First-principles data

Within PET-OMat-S (machine-learned potential), ordered Sn$_{1.5}$Ge$_{1.5}$N$_4$ (R3, no. 146) (remark: without LO-TO splitting) is found to have a top optical phonon of 780 cm-1.
Cs3RbLi2In2F12 (R3m) was studied in PET-MAD-S 1.6 (machine-learned potential) (remark: without LO-TO splitting), where its top optical phonon equals 507 cm-1.
Ga4AsSb3 (Amm2) was studied in PET-OMAD-S (machine-learned potential) (remark: without LO-TO splitting), where its top optical phonon equals 229 cm-1.
Within rev-vdW-DF2, boron arsenide (P6$_3$/mmc, no. 194) (remark: without LO-TO splitting) is found to have a top optical phonon of 819 cm-1. Measurements on BAs (zinc blende, F-43m) find a highest zone-centre phonon of 698 cm⁻¹ (single crystal, 294 K, Raman spectroscopy).
L12 PtNi3 (Pm-3m) was studied in DFT-LDA (remark: without LO-TO splitting), where its top optical phonon equals 274 cm-1.
Within PET-OMat-S (machine-learned potential), Ge$_3$C (P6$_3$mc, no. 186) (remark: without LO-TO splitting) is found to have a top optical phonon of 594 cm-1.
Ti$_2$CO$_2$ (I$\bar{4}$m2, no. 119) (at p = 4 GPa) was studied in DFT (PBE) (remark: without LO-TO splitting), where its top optical phonon equals 723 cm-1.
Within DFT (PBE), tetragonal SiS2 (I-42d) (remark: without LO-TO splitting) is found to have a top optical phonon of 526 cm-1. Experiment gives SiS2 (bulk chain structure of edge-sharing tetrahedra, Ibam) a highest zone-centre phonon of 630 cm⁻¹ (Raman).